Calculated properties

r2SCAN+U gives As7 Cu20 O40 P1 [P1] a magnetic moment of 0.0 μB/atom. DFT-r2SCAN predicts that Ge4 Ni3 Zr2 [Cmce] has a magnetic moment of 0.0 μB/atom. DFT-HSE06 predicts that Ba3SeO6 [C2/m] has a magnetic moment of 0.0 μB/atom. DFT-r2SCAN predicts that Mo1 Nb3 [P4/mmm] has a magnetic moment of 0.0 μB/atom. DFT-r2SCAN predicts that Fe1 O6 Sr2 Ta1 [P2_1/c] has a magnetic moment of 0.0 μB/atom. DFT-r2SCAN gives Au2 Bi1 In1 [Pm] a magnetic moment of 0.0 μB/atom. DFT-r2SCAN predicts that C16 Si15 Ta1 [Cm] has a magnetic moment of 0.0 μB/atom. DFT-r2SCAN predicts that L12 CoNi3 has a magnetic moment of 1.0 μB/atom. In experiments on CoNi3 (alloy, Fm-3m), the saturation moment per atom is 0.9625 μB (magnetic induction).